First-principles data

Heusler Co2MnSi (Fm-3m) / OFR2 / cell volume per atom: 10.8 Å^3/atom; vs measured: volume 11.09 Å³/atom (diffraction)
rock-salt scandium mononitride (Fm-3m, No. 225) / rev-vdW-DF2 / cell volume per atom: 11.3 Å^3/atom; vs measured: volume 10.94 Å³/atom (diffraction)
Rb3Ta2AsS11 (Cc, No. 9) / vdW-DF3-opt2 / cell volume per atom: 25.5 Å^3/atom; vs measured: volume 25.67 Å³/atom (100 K, diffraction)
wüstite (ferrous oxide) / r2SCAN+U / cell volume per atom: 10.4 Å^3/atom; vs measured: volume 10.12 Å³/atom (298 K, diffraction)
praseodymium aluminate (PrAlO3) (R-3c, No. 167) / B3LYP / cell volume per atom: 11.0 Å^3/atom; vs measured: volume 10.78 Å³/atom (diffraction)
NaCl-type thulium arsenide / rVV10 / cell volume per atom: 24.1 Å^3/atom; vs measured: volume 23.28 Å³/atom (diffraction)
rhodium metal (Rh) / rVV10 / cell volume per atom: 14.5 Å^3/atom; vs measured: volume 13.75 Å³/atom (diffraction)
antifluorite Be2B (Fm-3m) / BLYP / cell volume per atom: 8.0 Å^3/atom; vs measured: volume 8.49 Å³/atom (diffraction)
gallium(III) phosphide (GaP) / r2SCAN0 / cell volume per atom: 20.1 Å^3/atom; vs measured: volume 20.24 Å³/atom (diffraction)
rhombohedral potassium iodate / r2SCAN+D3 / cell volume per atom: 17.4 Å^3/atom; vs measured: KIO3 (P1): volume 17.76 Å³/atom (diffraction)
fluorite-type strontium fluoride / vdW-DF2 / cell volume per atom: 17.2 Å^3/atom; vs measured: volume 16.26 Å³/atom (diffraction)
PtHg2 (P4/mmm, No. 123) / RPBE / cell volume per atom: 24.0 Å^3/atom; vs measured: volume 21.33 Å³/atom (diffraction)
alpha-cadmium arsenide (I41/acd, No. 142) / GGA-PBE / cell volume per atom: 26.9 Å^3/atom; vs measured: volume 25.36 Å³/atom (100 K, diffraction)
β-uranium(VI) oxide / rVV10 / cell volume per atom: 15.8 Å^3/atom; vs measured: UO3 (Pm-3m): volume 17.82 Å³/atom (diffraction)
Pb7O4(BO3)Br3 (C2/c) / HSE / cell volume per atom: 22.0 Å^3/atom; vs measured: volume 21.17 Å³/atom (293 K, diffraction)
Ba6Al4(B6O13)(B6O14)(BO3)2 (P-1, No. 2) / PBE0 / cell volume per atom: 12.6 Å^3/atom; vs measured: volume 12.44 Å³/atom (290 K, diffraction)
PbVO3Cl (Pnma) / rVV10 / cell volume per atom: 16.2 Å^3/atom
iron phosphorus trisulfide (FePS3) (C2/m, No. 12) / r2SCAN+rVV10 / cell volume per atom: 19.3 Å^3/atom; vs measured: volume 19.57 Å³/atom (diffraction)
thorianite (thoria) / vdW-DF-cx / cell volume per atom: 14.4 Å^3/atom; vs measured: volume 14.63 Å³/atom (diffraction)
perovskite terbium scandate / GGA-PBEsol / cell volume per atom: 12.1 Å^3/atom; vs measured: volume 12.39 Å³/atom (diffraction)
grossite CA2 / HSEsol / cell volume per atom: 12.2 Å^3/atom; vs measured: volume 12.42 Å³/atom (295 K, diffraction)
cesium triborate (CsB3O5) (P212121, No. 19) / revPBE / cell volume per atom: 15.4 Å^3/atom; vs measured: volume 13.49 Å³/atom (diffraction)
Ba3Ho2P4S16 (Pbcn) / HSE06+D3 / cell volume per atom: 23.6 Å^3/atom; vs measured: volume 24.58 Å³/atom (293 K, diffraction)
geversite (platinum diantimonide) / GGA-PBEsol / cell volume per atom: 22.5 Å^3/atom; vs measured: volume 22.28 Å³/atom (diffraction)
Tl4CdI6 (P4/mnc, No. 128) / r2SCAN+D4 / cell volume per atom: 39.2 Å^3/atom; vs measured: volume 37.12 Å³/atom (diffraction)
CsCuS6 (P-1) / PBE+D3 / cell volume per atom: 24.9 Å^3/atom; vs measured: volume 25.24 Å³/atom (diffraction)
Pd2Ga (Pnma, No. 62) / B3LYP / cell volume per atom: 15.6 Å^3/atom; vs measured: volume 14.54 Å³/atom (diffraction)
mercury(II) chloride (HgCl2) (Pnma, No. 62) / vdW-DF-cx / cell volume per atom: 27.0 Å^3/atom; vs measured: volume 27.37 Å³/atom (diffraction)
alpha-copper indium diselenide / r²SCAN / cell volume per atom: 24.5 Å^3/atom; vs measured: volume 24.26 Å³/atom (diffraction)
szomolnokite (FeSO4·H2O) (C2/c) / GGA-PBE / cell volume per atom: 10.7 Å^3/atom; vs measured: volume 10.12 Å³/atom (diffraction)
EuCdGeSe4 (Ama2, No. 40) / optB86b-vdW / cell volume per atom: 26.7 Å^3/atom
Pb3BiV3O12 (Cc) / r2SCAN+D4 / cell volume per atom: 16.5 Å^3/atom